formula & symmetry & case & method & average volume per atom [Å^3/atom] & observed \\
\hline
Ge2C3 & R3m & at 6 GPa & GFN1-xTB (tight binding) & 10.7 & - \\
ordered Zr$_{0.5}$Ti$_{0.5}$Si & Pmmm & - & r2SCAN meta-GGA & 16.2 & - \\
Na$_{4}$SnO$_{4}$ & P$\bar{1}$ & under uniaxial strain of -1% in the [001] direction & PET-MAD-S 1.6+D3(BJ) (machine-learned potential) & 14.5 & unstrained Na4SnO4 (P-1): volume 15.05 Å³/atom (293 K, diffraction) \\
HfW2TiO8 & P2/m & -2.4% biaxial strain in the (001) plane & r2SCAN meta-GGA & 11.2 & - \\
Si$_{2}$CN$_{4}$ & Aea2 & (001) biaxial strain, ε = -1.2% & GFN1-xTB (tight binding) & 14.1 & - \\
HfGe$_{3}$O$_{8}$ & Cmmm & (001) biaxial strain, ε = -3.6% & DFT (PBEsol) & 9.8 & - \\
Zr$_{3}$N$_{4}$ & I$\bar{4}$3d & - & SevenNet-0+D3(BJ) (machine-learned potential) & 16.2 & - \\
NiSi & F-43m & - & GFN1-xTB (tight binding) & 18.0 & NiSi (Pnma): volume 12.15 Å³/atom (diffraction) \\
Sc$_{2}$AlInN$_{4}$ & Pmm2 & (001) biaxial strain, ε = -1.6% & DFT (PBEsol) & 10.7 & - \\
InGa$_{2}$AlAs$_{4}$ & Cm & under uniaxial strain of +1.5% in the [001] direction & PET-OMat-S (machine-learned potential) & 25.3 & - \\
Mo$_{6}$CoSe$_{8}$ & R$\bar{3}$ & - & MACE-MPA-0 (machine-learned potential) & 20.3 & - \\
In$_{3}$As$_{2}$Sb & Cm & - & SevenNet-l3i5 (machine-learned potential) & 31.8 & - \\
In$_{4}$PAs$_{2}$Sb & R3m & (0001) biaxial strain, ε = -0.75% & GFN1-xTB (tight binding) & 28.9 & - \\
Zr3SiO8 & Amm2 & - & SevenNet-l3i5 (machine-learned potential) & 11.4 & - \\
TiLuAl2O6 & P4/mmm & - & SevenNet-0 (machine-learned potential) & 9.6 & - \\
ordered Hf$_{0.25}$Zr$_{0.75}$N & P4/mmm & (001) biaxial strain, ε = -1.2% & DFT (PBE) & 11.8 & - \\
Nb$_{3}$Se$_{4}$ & P6$_{3}$/m & - & DFT (PBEsol) & 21.2 & volume 21.48 Å³/atom (diffraction) \\
Zn$_{2}$SnGeO$_{6}$ & R3 & (10$\bar{1}$0) biaxial strain, ε = +0.75% & MACE-MPA-0+D3(BJ) (machine-learned potential) & 10.7 & - \\
tetragonal BaO2 & I4/mmm & +0.8% biaxial strain in the (100) plane & DFT (PBEsol) & 16.2 & unstrained BaO2 (I4/mmm): volume 16.33 Å³/atom (diffraction) \\
Ca$_{2}$N & R$\bar{3}$m & - & PBE+D3(BJ) & 23.0 & volume 24.02 Å³/atom (298 K, diffraction) \\
beta-InSe & - & (0001) biaxial strain, ε = +0.8% & r²SCAN+D4 & 30.3 & - \\
orthorhombic PtSi & - & - & CHGNet 0.3.0 (machine-learned potential) & 15.6 & volume 14.79 Å³/atom (diffraction) \\
TiNbCo$_{4}$Al$_{2}$ & P4/mmm & - & DFT (PBE) & 12.9 & - \\
LiZnN & F-43m & +1.6% biaxial strain in the (110) plane & PBE+D3 & 9.9 & unstrained LiZnN (F-43m): volume 9.67 Å³/atom (diffraction) \\